First-principles data

Q: What does r2SCAN give for SrCd$_{2}$ [P6/mmm]?
A: The V/N is 29.7 Å³ per atom.
Experimentally, SrCd2 (Imma) has a volume of 28.46 Å³/atom (diffraction).

Task: estimate the r2SCAN result for Ta$_{2}$VC$_{2}$ [R-3m].
Answer: V/N 11.9 Å³ per atom

Task: estimate the r2SCAN result for Th$_{3}$Ni$_{2}$PtAl$_{3}$ [P-62m].
Answer: V/N 20.0 Å³ per atom

Task: estimate the r2SCAN result for Fe$_{7}$Ge [Im-3m].
Answer: V/N 11.9 Å³ per atom

Q: What does r2SCAN+U give for Cd$_{2}$VTcO$_{6}$ [P2$_{1}$/c]?
A: The V/N is 11.1 Å³ per atom.

Task: estimate the r2SCAN+rVV10 result for CsBa$_{2}$LaS$_{4}$ [Cmmm].
Answer: V/N 32.4 Å³ per atom

Q: What does r2SCAN give for LuPt2Si2 [C2/m]?
A: The V/N is 17.0 Å³ per atom.
As measured, LuPt2Si2 (I4/mmm) has a volume of 16.67 Å³/atom (diffraction).

Q: What does r2SCAN give for yttrium orthoborate [Pnma]?
A: The V/N is 12.0 Å³ per atom.
Measurements on YBO3 (Cmcm) find a volume of 10.89 Å³/atom (diffraction).

Q: What does r2SCAN+rVV10 give for NaCrSi2O6 [C2/c]?
A: The V/N is 10.4 Å³ per atom.
In experiments on it, the volume is 10.46 Å³/atom (diffraction).

Task: estimate the PBE0 result for RbF2 [I4/mmm].
Answer: V/N 22.4 Å³ per atom

Q: What does r2SCAN+rVV10 give for thallium monochloride [P2$_{1}$3]?
A: The V/N is 29.9 Å³ per atom.
Measurements on TlCl (Pm-3m) find a volume of 29.68 Å³/atom (diffraction).

Q: What does PBE give for Sc$_{2}$Ti$_{3}$B$_{4}$N$_{3}$ [P-3m1]?
A: The V/N is 9.6 Å³ per atom.